Calculated properties

tetragonal Y<sub>3</sub>Au<sub>2</sub>Ga in P4/mmm, -0.75% strain applied along the [100] axis
functional: hybrid DFT (HSE06)
average volume per atom: 23.1 A^3/atom

Ba3CaTe4 in Cmmm, -1% biaxial strain in the (001) plane
functional: DFT-PBEsol
average volume per atom: 38.7 A^3/atom

rhombohedral Ga<sub>3</sub>BP<sub>4</sub> in R3m
functional: DFT (r2SCAN)
average volume per atom: 18.1 A^3/atom

ZrS in P4/nmm, +1.6% biaxial strain in the (110) plane
functional: TM
average volume per atom: 18.2 A^3/atom
experimental value: unstrained ZrS (P4/nmm): volume = 19.88 Å³/atom (diffraction)